Simulation summary

Zr$_{2}$Mo$_{3}$Ge$_{4}$ in P2$_{1}$/c, no. 14 by r²SCAN → atomic volume 16.6 Å^3/atom
ice XI (water) by r2SCAN+rVV10 → atomic volume 9.9 Å^3/atom [expt.: volume 10.72 Å³/atom (diffraction)]
Sr$_{2}$Pt$_{4}$GaSn$_{3}$ in P$\bar{4}$m2, no. 115 by r²SCAN → atomic volume 22.4 Å^3/atom
BaMgCu in I4/mmm by r²SCAN → atomic volume 31.3 Å^3/atom
ZnGa$_{8}$Al$_{2}$ in P4/mmm, no. 123 by r²SCAN → atomic volume 17.7 Å^3/atom
K2ZrI2Br4 in C2/m by r2SCAN+rVV10 → atomic volume 35.3 Å^3/atom
LaAlSe$_{3}$ in C2/m, no. 12 by r2SCAN+rVV10 → atomic volume 26.2 Å^3/atom
Ce$_{2}$AuP$_{3}$ in Pnma, no. 62 by r²SCAN → atomic volume 21.9 Å^3/atom [expt.: volume 21.90 Å³/atom (diffraction)]